{"formula": "3R-zirconium dichloride", "xc": "HSE06+D3", "electronic permittivity": 8.78, "lowest optical vibration at Γ [cm⁻¹]": 209, "highest vibration at Γ, with the longitudinal shift [cm⁻¹]": 367}
{"formula": "RbB2F7", "sg": "P-1", "xc": "r2SCAN", "electronic permittivity": 1.84}
{"formula": "orthorhombic ordered Sn0.5Ge0.5Se", "sg": "Pmc2_1, no. 26", "xc": "r2SCAN", "electronic permittivity": 14.24}
{"formula": "tetragonal ordered Mg0.2Hg0.4Cd0.4Te", "sg": "I-4m2, no. 119", "xc": "r2SCAN", "electronic permittivity": 8.89, "lowest optical vibration at Γ [cm⁻¹]": 18, "highest vibration at Γ, with the longitudinal shift [cm⁻¹]": 275}
{"formula": "LiBiSe2", "sg": "Fd-3m", "xc": "r2SCAN", "electronic permittivity": 10.47, "lowest optical vibration at Γ [cm⁻¹]": 38, "highest vibration at Γ, with the longitudinal shift [cm⁻¹]": 255, "mean frequency of the polar vibrations [cm⁻¹]": 58}
{"formula": "cubic Ca6BiAsN2", "sg": "Fm-3m, no. 225", "xc": "r2SCAN", "electronic permittivity": 8.65, "lowest optical vibration at Γ [cm⁻¹]": 26, "highest vibration at Γ, with the longitudinal shift [cm⁻¹]": 443, "mean frequency of the polar vibrations [cm⁻¹]": 104}
{"formula": "RbAlF4", "sg": "P4/mbm", "xc": "r2SCAN", "electronic permittivity": 2.02, "lowest optical vibration [cm⁻¹]": 48, "highest vibration at Γ, with the longitudinal shift [cm⁻¹]": 778, "polar coupling factor 1/ε∞ − 1/ε0": 0.336}
{"formula": "HgBC4N4", "sg": "R-3", "xc": "r2SCAN", "electronic permittivity": 1.83, "lowest optical vibration at Γ [cm⁻¹]": 15, "highest vibration at Γ, with the longitudinal shift [cm⁻¹]": 2343}
{"formula": "BaRe2O8", "sg": "I-4", "xc": "r2SCAN", "electronic permittivity": 2.75, "lowest optical vibration at Γ [cm⁻¹]": 54, "highest vibration at Γ, with the longitudinal shift [cm⁻¹]": 1005}
{"formula": "rhombohedral sodium lanthanum sulfide", "sg": "R-3m, no. 166", "xc": "r2SCAN", "electronic permittivity": 4.80}
{"formula": "hexagonal LiSnP", "sg": "P6_3mc, no. 186", "xc": "r2SCAN", "electronic permittivity": 10.62}
{"formula": "orthorhombic indium oxyhydroxide", "sg": "Pmn2_1, no. 31", "xc": "r2SCAN", "electronic permittivity": 3.85, "lowest optical vibration at Γ [cm⁻¹]": 106, "highest vibration at Γ, with the longitudinal shift [cm⁻¹]": 2744}
{"formula": "orthorhombic ordered Sr0.5Ca0.5TiO3", "sg": "Pmc2_1, no. 26", "xc": "r2SCAN", "electronic permittivity": 5.45, "lowest optical vibration [cm⁻¹]": 64, "highest vibration at Γ, with the longitudinal shift [cm⁻¹]": 828, "largest principal refractive index": 2.35, "largest principal Born charge of Ti [e]": 6.83}
{"formula": "tetragonal sodium lutetium tungstate", "sg": "I-4, no. 82", "xc": "r2SCAN", "electronic permittivity": 3.87, "lowest optical vibration at Γ [cm⁻¹]": 85, "highest vibration at Γ, with the longitudinal shift [cm⁻¹]": 922}
{"formula": "monoclinic cesium lithium molybdate", "sg": "Cm, no. 8", "xc": "r2SCAN", "electronic permittivity": 2.59, "experimental value": "CsLiMoO4 (F-43m): electronic permittivity 2.47 (from refractive indices by prism coupling, on a single crystal)"}
{"formula": "monoclinic barium dititanate", "sg": "C2, no. 5", "xc": "r2SCAN", "electronic permittivity": 4.89, "lowest optical vibration at Γ [cm⁻¹]": 73, "highest vibration at Γ, with the longitudinal shift [cm⁻¹]": 888, "mean frequency of the polar vibrations [cm⁻¹]": 134}
{"formula": "Li4NCl", "sg": "R-3m", "xc": "r2SCAN", "electronic permittivity": 3.68, "lowest optical vibration [cm⁻¹]": 138, "highest vibration at Γ, with the longitudinal shift [cm⁻¹]": 704, "frequency of Li in step with its own copies [cm⁻¹]": 409}
{"formula": "Li3AlF6", "sg": "R-3c", "xc": "r2SCAN", "electronic permittivity": 1.75}
{"formula": "cubic Cs2LiInF6", "sg": "Fm-3m, no. 225", "xc": "r2SCAN", "electronic permittivity": 2.36, "lowest optical vibration at Γ [cm⁻¹]": 85, "highest vibration at Γ, with the longitudinal shift [cm⁻¹]": 455}
{"formula": "Li3AlAs2", "sg": "Ibam", "xc": "r2SCAN", "electronic permittivity": 7.63}
{"formula": "CdHSI", "sg": "Pmn21", "xc": "r2SCAN", "electronic permittivity": 4.97, "lowest optical vibration at Γ [cm⁻¹]": 43, "highest vibration at Γ, with the longitudinal shift [cm⁻¹]": 2590, "mean frequency of the polar vibrations [cm⁻¹]": 61}
{"formula": "rock-salt sodium fluoride", "xc": "r2SCAN", "electronic permittivity": 1.82, "experimental value": "electronic permittivity 1.74 (NaCl structure, square of refractive index)"}
{"formula": "rhombohedral K2Pd3O4", "sg": "R-3m, no. 166", "xc": "PBEsol", "electronic permittivity": 4.88, "lowest optical vibration at Γ [cm⁻¹]": 44, "highest vibration at Γ, with the longitudinal shift [cm⁻¹]": 569, "frequency of K in step with its own copies [cm⁻¹]": 100}
{"formula": "monoclinic KTaW2O9", "sg": "Cm, no. 8", "xc": "r2SCAN", "electronic permittivity": 4.52, "lowest optical vibration [cm⁻¹]": 48, "highest vibration at Γ, with the longitudinal shift [cm⁻¹]": 987, "largest principal refractive index": 2.17, "largest principal Born charge of Ta [e]": 10.08}